Computed values

V$_{10}$Pb$_{3}$Si$_{3}$ (P$\bar{6}$2m, no. 189) was studied in r2SCAN meta-GGA, where its density of states within about 0.4 eV of the Fermi level equals 0.755 states/eV per atom. Sn$_{3}$GeO$_{8}$ (P2, no. 3) (+2% uniaxial strain along [010], other dimensions held) was studied in DFT (PBEsol), where its electron effective mass equals 0.16 m_e. HfSnO$_{4}$ (P2$_{1}$/c, no. 14) was studied in WC, where its calculated smallest direct gap equals 2.515 eV. Within DFT (PBE), Fe$_{2}$Co$_{4}$InGe (R$\bar{3}$m, no. 166) (remark: doubtful) is found to have a density of states within about 0.2 eV of the Fermi level of 0.366 states/eV per atom and a spin polarisation near the Fermi level of 2.98 %. Cu$_{2}$Al$_{3}$ (Immm, no. 71) (+1.6% uniaxial strain along [100], other dimensions held) was studied in DFT (PBEsol), where its mean distance to the nearest neighbour equals 2.642 Å, its shortest distance from Al to its first shell of neighbours equals 2.633 Å and its longest distance from Al to its first shell of neighbours equals 2.867 Å. Within HSE06 hybrid DFT, Li2FeS3 (C2/m) is found to have a magnetic moment of 0.33 μB/atom. Ag$_{4}$GeSe$_{2}$S$_{2}$ (P$\bar{4}$2$_{1}$m, no. 113) was studied in DFT (PBEsol) (remark: doubtful), where its density of states within about 0.4 eV of the Fermi level equals 0.072 states/eV per atom. Within PET-OMat-S (machine-learned potential), Ru$_{3}$RhAl$_{4}$ (Im$\bar{3}$m, no. 229) is found to have a volume of 13.5 Å³/atom. An atomically thin sheet of MoSSe was studied in CHGNet 0.3.0 (machine-learned potential), where its mean in-plane Young's modulus of the sheet equals 72.25 N/m. Within GFN1-xTB (tight binding), GeSi$_{2}$N$_{4}$ (Cc, no. 9) (+1.6% uniaxial strain along [100]) is found to have an energy relative to the unstrained cell of 1.455 meV/atom and a uniaxial stress, positive in tension of 2.707 GPa. In$_{3}$SbTe$_{6}$ (R3m, no. 160) was studied in vdW-DF-cx, where its formation energy equals -0.24 eV/atom. NaKNb$_{2}$O$_{6}$ (R3, no. 146) (at 2 GPa) was studied in DFT (PBE), where its calculated band gap equals 2.29 eV. Within DFT (PBE), Au$_{5}$FBr$_{4}$ (I4/mmm, no. 139) is found to have a formation energy of 0.05 eV/atom. MoMn$_{2}$BiO$_{8}$ (C2/m, no. 12) was studied in PBE+U, where its largest spin moment on one atom equals 4.100 μB. Within WC, TiMo (R-3m) is found to have a density of states within about 0.2 eV of the Fermi level of 1.237 states/eV per atom and a mean Fermi velocity of 4.208 10⁵ m/s. Within r2SCAN+D3(BJ), Na2AgAl3O6 (C2/m) (C2/m order with 56% unlike pairs) is found to have a calculated band gap of 2.96 eV. Within DFT (PBEsol), TiMo$_{2}$N$_{3}$ (P$\bar{6}$m2, no. 187) is found to have a lattice constant a of 2.844 Å, a lattice constant c of 16.61 Å, a density of 8.044 g/cm³ and a mean distance to the nearest neighbour of 2.142 Å. Within PW91, Mo$_{3}$Ni (Pm$\bar{3}$m, no. 221) (on the lattice of Fe3Ni) is found to have a magnetic moment of 0.00 μB/atom. Ca$_{2}$Ru$_{2}$N$_{3}$F$_{3}$ (Fmm2, no. 42) (on the lattice of Sr2Ru2N3F3) was studied in AM05, where its density of states within about 0.2 eV of the Fermi level equals 0.189 states/eV per atom. antimony (Pm$\bar{3}$m, no. 221) (at 2 GPa) was studied in r2SCAN meta-GGA, where its mean Fermi velocity equals 16.81 10⁵ m/s. KYTi$_{2}$O$_{6}$ (Amm2, no. 38) was studied in DFT (PBE), where its calculated band gap equals 2.29 eV. Within DFT (PBEsol), Hg3Zn3Ga2 (Amm2) is found to have a volume of 19.0 Å³/atom. FeNiB$_{2}$ (Amm2, no. 38) (+0.75% shear strain between [001] and [010]) was studied in DFT (PBEsol), where its mean distance to the nearest neighbour equals 1.951 Å, its shortest distance from Ni to its first shell of neighbours equals 2.069 Å and its longest distance from Ni to its first shell of neighbours equals 2.136 Å. Within PET-OMat-S (machine-learned potential), InGaAsSb (Pmm2, no. 25) is found to have a formation energy of -0.17 eV/atom. tungsten(VI) oxide (P2$_{1}$/c, no. 14) was studied in r2SCAN meta-GGA, where its hole mass (harmonic mean over directions) equals 1.830 m_e. ScInGa2O6 (R3) was studied in DFT (PBEsol), where its formation energy equals -2.27 eV/atom. YSc$_{4}$In$_{3}$N$_{8}$ (Pm, no. 6) (-2% biaxial strain in the (001) plane) was studied in DFT (PBE), where its calculated band gap equals 1.13 eV. hcp nickel was studied in r2SCAN meta-GGA (remark: doubtful), where its mean Fermi velocity equals 2.593 10⁵ m/s. Measurements on YInO3 (P63cm) find a volume of 13.86 Å³/atom (diffraction). Within DFT (PBEsol), yttrium indium oxide (R3c, no. 161) is found to have a volume of 13.5 Å³/atom. Within HSE06 hybrid DFT, scandium aluminate (R32, no. 155) (at 8 GPa) is found to have a calculated band gap of 6.45 eV. Within rSCAN, orthorhombic germanium monosulfide is found to have an electron effective mass of 0.26 m_e. silver aluminium sulfide (P3m1, no. 156) (+2% uniaxial strain along [1-100]) was studied in DFT (PBEsol), where its electron effective mass equals 0.37 m_e.